Crystal & Symmetry & System & Functional & Remark & Result & measured \\
\hline
Pd9B & P-1, no. 2 & - & DFT-r2SCAN & - & V/N 14 Å^3/atom & - \\
Na-doped SnS (10^19.7 cm⁻³) grown at 400 °C with an anion share of 1 & - & - & VASP (PBEsol with hybrid band edges) & - & decimal logarithm of the hole number density per cubic centimetre 19.70; acceptor ionization energy EA 0.00140 eV; decimal logarithm of the compensation charge density in cm⁻³ 13.48; chemical potential excess over saturation -0.0994 eV & - \\
CaAcPtGe(001) surface & Amm2, no. 38 & - & DFT-r2SCAN & - & specific surface energy 0.7 J/m2 & - \\
gamma-CuI & F-43m & - & HSE06+D3 & - & calculated Eg^dir 2.74 eV; crystallographic density Dx 5.96 g/cc; formation energy ΔEcp relative to the most competing phases -55 meV atom⁻¹ & band gap = 3.06 eV (sphalerite, 298 K), density = 5.68 g/cm³ (marshite, measured specific gravity) \\
Hg2Zr3Te8 & R-3m, no. 166 & - & r2SCAN+rVV10 & - & net spin moment 0.0 μ_B/atom & - \\
Ag film deposited at 0.01 ML/s on the Pd(100) substrate held at 252 K & - & - & PBE hop and exchange barriers with kinetic Monte Carlo & - & atoms embedded in the seed layer by exchange 0.0 % & - \\
GdNiAl4Ge2 & R-3m, no. 166 & - & DFT-r2SCAN & - & crystallographic density Dx 5.24 g/cc; formation energy ΔEcp relative to the most competing phases -46 meV atom⁻¹; cohesive energy Ec 4.40 eV per atom; N(EF) 0.17 per eV per atom & - \\
L12 NbRh3 & - & - & r2SCAN+rVV10 & - & formation energy per atom -0.6 eV per atom & - \\
BST50 (BaSrTi2O6) & Fm-3m, no. 225 & - & DFT-r2SCAN & - & formation energy per atom -3.4 eV per atom & - \\
MgNi2GaGe & P3m1, no. 156 & - & DFT-r2SCAN & - & crystallographic density Dx 6.61 g/cc; cohesive energy Ec 3.86 eV per atom; N(EF) 0.284 per eV per atom & - \\
magnesium-doped c-GaN with a doping level of 10^17.85 cm⁻³, grown in 10^−1 bar of hydrogen at 800 °C (anion share 1) and post-annealed at 800 °C & - & - & VASP (PBEsol with hybrid band edges) & hydrogen from H2 or its compound with the anion, whichever gives it the lower chemical potential & acceptor ionization energy EA 0.127 eV & - \\
DyNiIn(10-11) surface & P-62m, no. 189 & NSP calculation & DFT-r2SCAN & - & specific surface energy 1.4 J/m2 & - \\
Zr3Al5Sb2 & Cmmm, no. 65 & - & DFT-r2SCAN & - & crystallographic density Dx 5.52 g/cc; cohesive energy Ec 4.47 eV per atom; N(EF) 0.29 per eV per atom & - \\
Rh(111) at 120 °C and 100 Pa & - & - & RPBE & - & lowest energy of exchange with the subsurface layer 0.00 eV; forward barrier of the O + H step 1.20 eV; forward activation energy of the OH + H step 0.82 eV & - \\
TcPd9CAs & Pmmm, no. 47 & - & DFT-r2SCAN & - & formation energy per atom 0.0 eV per atom & - \\
CsGdO2 & R3m, no. 160 & - & DFT-r2SCAN & - & formation energy per atom -2.8 eV per atom & - \\
LiPt2(0001) surface & P6_3/mmc, no. 194 & - & DFT-PBE & - & electron work function 5.8 eV & - \\
Si: silicon with 1 B and 1 F added, and 3 Si removed, in charge state −1, structure 71c8ce & - & - & our DFT code (PBEsol) & - & energy relative to the initial configuration 0.01 eV & - \\
Ce2N2Te(001) surface & C2/m, no. 12 & - & r2SCAN+rVV10 & - & VBM depth below vacuum 4.7 eV & - \\
Ni2AlSi3 & Pn-3m, no. 224 & - & DFT-r2SCAN & - & crystallographic density Dx 4.78 g/cc; cohesive energy Ec 4.95 eV per atom; N(EF) 0.19 per eV per atom & - \\
NaZr3P4(01-18) surface & R-3m, no. 166 & - & DFT-r2SCAN & - & electron work function 4.2 eV & - \\
AlN: AlN with 2 C and 1 H added, structure bfbf6c & - & - & our DFT code (PBEsol) & - & energy relative to the initial configuration 0.50 eV & - \\
BPS4 & I222 & - & r2SCAN+rVV10 & - & V/N 22 Å^3/atom & volume = 22.15 Å³/atom (diffraction) \\
HfO2: the (−111) surface of monoclinic HfO2 with 1 N and 3 H added, and 2 O removed, structure 9247f9 & - & - & our DFT code (PBEsol) & - & energy relative to the initial configuration -1.34 eV & - \\